Calculated properties

[HSE12s] SrMgAg5 in I-4m2, #119: computed VBM–CBM gap = 0.00 eV
[SevenNet-l3i5 (machine-learned potential)] YAP (YAlO3), uniaxial ε_[100] = +2.4%, ε_⊥ = 0: energy relative to the unstrained structure = 5.286 meV atom⁻¹, uniaxial tensile stress (negative in compression) = 6.612 GPa
[OFR2] TiSn2Se6 in C2/m, #12, keeping the ZrSn2Se6 lattice: DOS within ~0.2 eV of E_F = 0.168 states/eV per atom
[SevenNet-0 (machine-learned potential)] ScInN2 in P4/nmm, #129, +1.5% equibiaxial strain in (001): atomic volume = 12.4 Å³/atom
[HSE06] Na2K3Br5 in C2/m, #12, keeping the Na2Tl3Br5 lattice: computed VBM–CBM gap = 5.32 eV
[LDA] LaNi2Ga2 in I4/mmm, #139: atomic volume = 16.7 Å³/atom
[rev-vdW-DF2] TiNbZn2 in P4/mmm, #123: DOS within ~0.2 eV of E_F = 0.702 states/eV per atom, average Fermi velocity = 3.768 10⁵ m/s
[WC] BaSrZn2SiAl in P3m1, #156: atomic volume = 25.7 Å³/atom
[r2SCAN] Cd3HgSb4As4 in R3m, +1.5% biaxial strain in the (0001) plane: out-of-plane strain ε_⊥ for the (0001) orientation = -0.919 %
[r2SCAN] InGa3P2Sb2 in P-4m2, #115, -3% equibiaxial strain in (001): computed direct band gap = 0.443 eV
[HISS] Zr2CSb in P63/mmc (remark: without LO-TO splitting): top zone-centre optical mode = 560 cm⁻¹
[HSE06] Sr2AlBiO6 in I4/m, #87 (remark: doubtful): harmonic average of the effective mass of holes over crystal directions = 1.217 m_e
[PBEsol] TaV2 in Cmcm: atomic volume = 14.6 Å³/atom; vs measured: TaV2 (Fd-3m): volume 15.29 Å³/atom (diffraction)
[HSE06] CoNiGaHg in Pmmm, #47: computed VBM–CBM gap = 0.00 eV
[HSE06] Na2YScSe4 in P2/m, #10: harmonic average of the effective mass of holes over crystal directions = 0.412 m_e, Hill-averaged shear modulus G_H = 28.11 GPa, polycrystalline Young's modulus (Hill) = 69.32 GPa, ν (Hill average) = 0.233, v_L (polycrystal) = 4.373 km/s, transverse elastic wave velocity in the polycrystal = 2.581 km/s
[PBEsol+D3] cinnabar (HgS) in P3221, +1.6% biaxial strain in the (11-20) plane (remark: without LO-TO splitting): top zone-centre optical mode = 314 cm⁻¹; vs measured: unstrained HgS (P3121): highest zone-centre phonon 342 cm⁻¹ (Raman and infrared spectroscopy)
[HSE06+D3(BJ)] AgSbS2 in Pnma: bulk modulus B_0 = 47 GPa
[MACE-MPA-0 (machine-learned potential)] TiPt5 in Cmmm, #65: ΔH_f = -0.63 eV/atom
[PBEsol] Mg2Zn3STe4 in R3m, #160, +1.5% equibiaxial strain in (11-20): energy relative to the unstrained structure = 3.353 meV atom⁻¹, average in-plane stress (tensile positive) = 1.280 GPa
[r²SCAN+rVV10] SrAu2AlSn in Imm2, #44: atomic volume = 23.0 Å³/atom
[r2SCAN] Ti2NbWN2 in P4mm, #99: density = 8.998 g/cc, average nearest-neighbor distance = 2.154 Å, unit-cell parameter a = 3.068 Å, c-axis lattice parameter = 7.853 Å, average distance from the Nb site to its 5 nearest neighbors = 2.199 Å
[r2SCAN] Sr2Rh2GeSi in P4mm: unit-cell parameter a = 4.112 Å, c-axis lattice parameter = 8.880 Å, density = 5.328 g/cc, average nearest-neighbor distance = 2.674 Å
[LAK] HfZrRu2Sb2 in P-4m2, #115, uniaxially strained by -1.2% along [110]: DOS within ~0.2 eV of E_F = 1.265 states/eV per atom, energy relative to the unstrained structure = 1.450 meV atom⁻¹, uniaxial tensile stress (negative in compression) = -1.832 GPa
[SevenNet-l3i5 (machine-learned potential)] LaCu2Ag3 in P6/mmm (remark: without LO-TO splitting): top zone-centre optical mode = 199 cm⁻¹